Computed values

When AuKSeO6 (space group P312) (at 8 gigapascals) is calculated with GGA-PBE, the atomic volume is 13.5 Å3/atom.
We ran LDA on ordered Ga0.5Al0.5As0.5Sb0.5 (space group P3m1) and found that its me* is 0.13 m0.
We ran GGA-PBE on Si3Ge5 (space group Pm) (+2% biaxial strain in the (010) plane, other dimensions held) (remark: doubtful: the gap is so narrow that the bands may be crossed or inverted) and found that its calculated bandgap energy is 0.05 eV.
When gamma-Si3N4 (space group Fd-3m) is calculated with r2SCAN+D4 (remark: doubtful: it includes the strain energy of another functional's geometry), the ΔHf is -1.25 eV atom⁻¹. In experiments on it, the formation enthalpy is -776 kJ/mol, or -1.149 eV/atom (powder, oxide melt drop solution calorimetry).
We ran PET-OMat-S (machine-learned potential) on MnVC (space group I-4m2) and found that its lowest optical phonon frequency at Γ (imaginary shown as negative) is 126.4 cm-1.
When Sn2Ni2Cu3Ag (space group R3m) is calculated with PET-OMat-S (machine-learned potential), the lowest optical phonon frequency at Γ (imaginary shown as negative) is 36.61 cm-1.
We ran r2SCANh on SnSSe (space group P3m1) (-0.8% biaxial strain parallel to (0001)) and found that its calculated direct gap Eg,dir is 1.541 eV.
We ran HSE06@PBE on Al3As2Sb (space group I-4m2) (-1.5% uniaxial strain parallel to [001]) and found that its calculated bandgap energy is 1.80 eV.